Calculated properties

In experiments on undoped MgCl2 (R-3m), the band gap is 9.2 eV. According to PBE+D3(BJ), a neutral Mg interstitial in α-MgCl2 [R-3m] (under +2% of biaxial strain in the (0001) plane, 36-atom cell) has a calculated widest gap in the density of states around E_F of 3.854 eV and a calculated occupied-unoccupied gap of 1.492 eV.

At the r2SCAN level, NbVO5(010) surface [#8] (3.7 Å film) shows an average nearest-neighbour interatomic distance of 1.745 Å, a z_max − z_min of the slab's atomic positions of 2.728 Å and a minimum interatomic distance of 1.618 Å.

According to LDA, a (11-20)-oriented film of LuB2 (about 10 Å thick, with Zr for the outermost Lu) has a calculated band gap E_g of 0.00 eV.

At the HSE06@PBE level, LiBSe2(11-20) surface [#156] (3.5 Å film) shows a calculated band gap E_g of 3.34 eV.

According to MACE-MPA-0+D3(BJ) (machine-learned potential), a 2D sheet of Bi3Sb3Se4Te5 [#8] (1 layer) has a cleaving energy of 0.42 J m-2.

According to PBE, ordered Mg0.5Cd0.25Zn0.25O(11-20) surface [#166] (7.7 Å film) has a calculated direct band gap of 0.509 eV.

At the PBE level, a neutral Se vacancy (next to 3 Hf) in HfSn2S4Se2 [P3m1] (36-atom cell) (remark: doubtful: the moment doesn't fit the electron count, so bands are partly filled on this k-mesh) shows a net spin magnetic moment per cell of 0.666 Bohr magnetons and a largest atomic spin magnetic moment of 0.216 Bohr magnetons.

According to PBEsol, a neutral Ti vacancy in TiOsP [P31m] (27-atom cell) has an electronic density of states near the Fermi level (within about 0.4 eV) of 0.460 states/eV per atom.

At the PBE level, Sr2CuO3 [Immm] shows an electronic density of states near the Fermi level (within about 0.2 eV) of 0.124 states/eV per atom.

According to PET-OMat-S (machine-learned potential), Co2NiPtSi8 [#10] has a modulus of rigidity (Hill average) of 43.84 GPa, an E_VRH of 120.7 GPa, a max. Γ phonon freq. (computed cell) of 397.0 cm⁻¹, an energy of mixing ΔE_mix (reference states: CoNiSi4 and CoPtSi4, both in space group R-3m) of 7.383 meV/atom, a ν (Hill average) of 0.377 and an aggregate compressional wave velocity V_P of 6.075 km s⁻¹.

According to PBE+D3, a Pb substitutional on In (next to 3 As and 1 P) in CuPt-ordered InP0.5As0.5 (1 in 14) (remark: doubtful: it includes the strain energy of another functional's geometry) has a substitution energy of 0.88 eV.

When Ti2Pd3 (Cmcm) is measured, the volume is 15.33 Å³/atom (diffraction). According to PBEsol, Ti2Pd3 [#63] has a cell volume per atom of 15.0 Å3/atom.